First-principles data

HSE12s gives Nb11W (Cmmm) a density of states within about 0.4 eV of the Fermi level of 1.146 states/eV per atom. MACE-MPA-0 (machine-learned potential) predicts that Ta3Ti5 (R32) has a bulk modulus of 129 GPa. r²SCAN predicts that Hf3Zr2RuN6 (P3m1) has a calculated band gap of 0.0 eV. PBEsol predicts that FeCo4In5 (P4/mmm) has a net magnetic moment of 0.3 μB per atom. MACE-MPA-0+D3(BJ) (machine-learned potential) gives C4H6Cl10Ge4 (P-1) (ε_[010] = -1%, uniaxial) an energy relative to the unstrained cell of 0.017 meV/atom and a uniaxial stress, positive in tension of -0.044 GPa. PBEsol gives Cr3NbHf2N6 (P3m1) (at 5 GPa) a volume of 10 Å³ per atom. rVV10 gives C7H11NO4 (P21) (at 2 GPa) a hole mass (harmonic mean over directions) of 2.608 m_e. PBEsol gives BaSn2Te3 (P-3m1) (P3m1-ordered, unlike-pair fraction 33%) a hole mass (harmonic mean over directions) of 0.202 m_e and an energy relative to the P-3m1 order with 33% unlike pairs of -1.873 meV/atom. PBEsol gives Rb3NiH6 (Fm-3m) a bulk modulus of 21 GPa. PET-OMat-S (machine-learned potential) predicts that Eu6Pt2Au (P-31m) has a volume of 36 Å³ per atom. PBEsol gives LiBGeO4 (I-4) (ε_biax = +0.5% in the (110) plane) a volume of 10 Å³ per atom. Experiment gives unstrained LiBGeO4 (I-4) a volume of 9.99 Å³/atom (diffraction). r²SCAN gives Hf2CuAs4 (P-4m2) a lattice constant a of 3.738 Å, a lattice constant c of 9.110 Å, a density of 9.397 g/cm³ and a mean distance to the nearest neighbour of 2.584 Å. WC gives Ca2MnO4 (I4/mmm) (remark: not the ground state; doubtful: it includes the strain energy of another functional's geometry) a formation energy of -2.7 eV per atom. PBEsol predicts that Pb6CdSnSe8 (P2/m) has a formation energy of -0.5 eV per atom. r²SCAN gives Sc2IrNi2Pt (P-1) a volume of 15 Å³ per atom. r²SCAN predicts that Y2Ni3MnGe4 (P-4m2) (ε_biax = -0.8% in the (001) plane) has a net magnetic moment of 0.4 μB per atom. r2SCAN+rVV10 gives B2 NiHf (Pm-3m) a calculated band gap of 0.0 eV. HLE17 predicts that Al3Ga2P2As3 (Cm) has a mean electron effective mass of 0.15 electron masses. r²SCAN gives Y2SnC (P6_3/mmc) a density of states within about 0.2 eV of the Fermi level of 0.302 states/eV per atom. AM05 gives KRuBi2O6 (R3) a net magnetic moment of 0.1 μB per atom. SevenNet-l3i5 (machine-learned potential) predicts that Ba8Cd3Cu3Zn2 (P1) (remark: doubtful: it relaxed to a cell whose proportions differ from the given one's by over 8%) has a formation energy of -0.2 eV per atom. PET-OMat-S (machine-learned potential) gives Pt3Ni4Cu (I4/mmm) a volume of 13 Å³ per atom. r2SCAN+rVV10 predicts that C5Br8F4N2O (C2/c) has a calculated smallest direct gap of 2.960 eV. optPBE-vdW gives Ce2CuAuO2S2 (P2_1/m) a largest spin moment on one atom of 0.573 μB.